Calculated properties

Co4LiGaGe2 (P4/nmm, no. 129) (periodic 2/2 multilayer) was studied in r2SCAN meta-GGA (remark: doubtful), where its cell volume per atom equals 11.3 Å³ per atom.
TaNbN2 (Pmma) (1 + 1 superlattice) was studied in r2SCAN meta-GGA, where its cell volume per atom equals 10.6 Å³ per atom.
Within MACE-MPA-0 (machine-learned potential), Hf2CSe (R3m, no. 160) is found to have a cell volume per atom of 15.9 Å³ per atom.
Within DFT (PBEsol), Co2ZrGe2 (I4/mmm, no. 139) is found to have a cell volume per atom of 14.2 Å³ per atom.
ScAlTe2 (P-3m1, no. 164) (periodic 4/4 multilayer) was studied in DFT (PBEsol), where its cell volume per atom equals 24.7 Å³ per atom.
Within r2SCAN+D3(BJ), HfTiS4 (P-3m1, no. 164) (periodic 2/2 multilayer) is found to have a cell volume per atom of 20.8 Å³ per atom.
Within HSE06 hybrid DFT, IrPtSi2 (Pmc21, no. 26) (periodic 3/3 multilayer) is found to have a cell volume per atom of 14.5 Å³ per atom.
TiTaRuCo3 (R3m, no. 160) was studied in DFT (PBEsol), where its cell volume per atom equals 12.7 Å³ per atom.
Within SevenNet-l3i5 (machine-learned potential), TaRh (P4/mmm, no. 123) is found to have a cell volume per atom of 16.1 Å³ per atom.
Fe2Ni5Pd5 (Pmmm, no. 47) (periodic 1/1 multilayer) was studied in EAM (force field), where its cell volume per atom equals 12.9 Å³ per atom.
Within HSE06 hybrid DFT, CaMgSn2O6 (C2/m) (2 + 2 superlattice) is found to have a cell volume per atom of 11.5 Å³ per atom.
CePtSi (I41md, no. 109) was studied in PET-OMat-S (machine-learned potential), where its cell volume per atom equals 20.9 Å³ per atom.
CsKCAs2 (C2/m, no. 12) (periodic 2/2 multilayer) was studied in DFT (PBEsol), where its cell volume per atom equals 35.0 Å³ per atom.
Within DFT (PBEsol), Cd2Hg2SeTe3 (P3m1) (4 + 4 superlattice) is found to have a cell volume per atom of 32.8 Å³ per atom.
Within PET-MAD-S 1.6 (machine-learned potential), SrMg2As2 (I4/mmm, no. 139) is found to have a cell volume per atom of 24.4 Å³ per atom.
Within r2SCAN meta-GGA, Hf2GaC (R3m) is found to have a cell volume per atom of 16.3 Å³ per atom.
Within r2SCAN meta-GGA, MnFeCo2Si2 (Pmc21, no. 26) (periodic 1/1 multilayer) is found to have a cell volume per atom of 11.6 Å³ per atom.
Experiment gives NbPtSi (Pnma) a volume of 15.00 Å³/atom (diffraction). NbPtSi (Pnma, no. 62) was studied in DFT (PBEsol), where its cell volume per atom equals 15.0 Å³ per atom.
TaTi (P-6m2, no. 187) (periodic 1/1 multilayer) was studied in vdW-DF3-opt1, where its cell volume per atom equals 17.5 Å³ per atom.
Ag2AlGaS4 (P3m1, no. 156) (periodic 3/3 multilayer) was studied in r2SCAN meta-GGA, where its cell volume per atom equals 18.6 Å³ per atom.
Ba2Sr2SeSTe2 (Pmm2, no. 25) (periodic 1/1 multilayer) was studied in PET-OMat-S (machine-learned potential), where its cell volume per atom equals 37.0 Å³ per atom.
MoCoIr2 (P4/mmm) was studied in DFT (PBEsol), where its cell volume per atom equals 13.3 Å³ per atom.
Mg2SiAl2 (P2/m) was studied in DFT (PBEsol), where its cell volume per atom equals 17.8 Å³ per atom.
Pd2NiPtSi2 (P-4m2, no. 115) (periodic 1/1 multilayer) was studied in r2SCAN+rVV10, where its cell volume per atom equals 13.6 Å³ per atom.